Computed values

Task: estimate the r2SCAN meta-GGA result for GeScSbSe2Te2 (space group I-4m2) (ε_[001] = -2.4%, uniaxial).
Answer: V/N 27.5 Å³ per atom

Q: What does DFT-LDA give for LaPbAlSnO6 (space group F-43m)?
A: The V/N is 11.7 Å³ per atom.

Task: estimate the DFT (PBE) result for the zirconium tungsten carbide ZrWC2 (space group P-6m2).
Answer: V/N 11.5 Å³ per atom

Task: estimate the DFT (PBEsol) result for Pd3Al intermetallic (space group Pm-3m).
Answer: V/N 14.2 Å³ per atom

Q: What does PBE+D3(BJ) give for WMoS3Se (space group P3m1)?
A: The V/N is 17.9 Å³ per atom.

Task: estimate the PET-MAD-S 1.6 (machine-learned potential) result for NiAs-type nickel selenide (-1% (11-20) biaxial strain).
Answer: V/N 15.0 Å³ per atom
Experiment gives unstrained NiSe (P63/mmc) a volume of 15.55 Å³/atom (diffraction).

Task: estimate the DFT (PBEsol) result for the iron nickel oxide FeNiO2 (space group C2/m) (ε_[010] = -1%, uniaxial).
Answer: V/N 9.0 Å³ per atom

Q: What does PBE+U give for the strontium lutetium nickel oxide SrLuNi4O7 (space group Cmc21)?
A: The V/N is 13.1 Å³ per atom.

Task: estimate the DFT (PBE) result for Pt3NiGeSi3 (space group Pm) (-1.6% (001) biaxial strain).
Answer: V/N 14.8 Å³ per atom

Q: What does PET-OMat-S (machine-learned potential) give for Si3As4 (space group P31c)?
A: The V/N is 23.6 Å³ per atom.

Task: estimate the DFT-LDA result for Ta3NbC3Si (space group Immm).
Answer: V/N 12.1 Å³ per atom

Task: estimate the PET-MAD-S 1.6 (machine-learned potential) result for Hf2Pd (space group I4/mmm).
Answer: V/N 19.3 Å³ per atom
Measurements on it find a volume of 19.48 Å³/atom (diffraction).